Simulation summary

At the PET-OMAD-S (machine-learned potential) level, Ni5Ge3 (C2/c) (+2% [001] uniaxial strain) shows a cell volume per atom of 12.0 Å3/atom. According to PBE+U, Fe4Mn3LuO12 (Immm) has a cell volume per atom of 10.6 Å3/atom. According to GGA-PBEsol, ScY2BN4 (P2/m) has a lowest ω_opt(Γ) (< 0 if imaginary) of -649.8 1/cm. At the PBE+D3(BJ) level, Ge5SiN8 (Pm) (P = 20 GPa) shows a hole effective mass (harmonic mean over directions) of 2.128 m₀. According to r²SCAN+rVV10, ScBN2 (P-6m2) has a DOS near E_F (about ±0.2 eV) of 0.431 states/eV per atom and a mean Fermi speed of 1.811 10⁵ m/s. At the GGA-PBE level, LaLi3PAs (P3m1) (remark: doubtful) shows an orientationally averaged electronic relative permittivity ε_r,∞ of 12.46 and a mean long-wavelength refractive index of 3.529. At the LDA level, GaAuO2 (P4mm) shows a DOS near E_F (about ±0.2 eV) of 0.339 states/eV per atom and a mean Fermi speed of 2.262 10⁵ m/s. At the GGA-PBE level, Li5Ta3Cr3 (Cmcm) shows a cell volume per atom of 16.0 Å3/atom. At the GGA-PBEsol level, Tl2InI3 (Cmmm) shows an electron effective mass m* of 0.27 m₀. At the PBE+U level, Tl2MnO3 (Pnma) shows a formation energy of -1.33 eV/atom. At the GFN1-xTB (tight binding) level, rocksalt titanium(IV) carbide shows a cell volume per atom of 9.8 Å3/atom. In the lab, it shows a volume of 10.13 Å³/atom (diffraction). According to SevenNet-0 (machine-learned potential), NiPtFe2 (P3m1) (remark: without LO-TO splitting) has a highest Γ-point phonon frequency of 298 1/cm. According to Stillinger-Weber (force field), a sheet of MoTe2 (molybdenum(IV) telluride) (in-plane strain: +0.5%, biaxial) has a lowest ω_opt(Γ) (< 0 if imaginary) of 116.8 1/cm. According to MACE-MPA-0 (machine-learned potential), layered lithium cobaltate (P = 10 GPa) has a cell volume per atom of 8.0 Å3/atom. Measurements on LiCoO2 (R-3m) at ambient pressure find a volume of 8.04 Å³/atom (298 K, diffraction). According to GGA-PBEsol, TiMoN2O2 (C2/m) (+1% biaxial strain in the (010) plane) (remark: doubtful) has a hole effective mass (harmonic mean over directions) of 1.927 m₀. According to PET-OMat-S+D3(BJ) (machine-learned potential), Zn2SSe (P-4m2) (biaxially strained by +2.4% in the (110) plane) has a strain-induced change in total energy of 5.774 meV per atom and an average of the two in-plane principal stresses (tension taken as positive) of 1.792 GPa.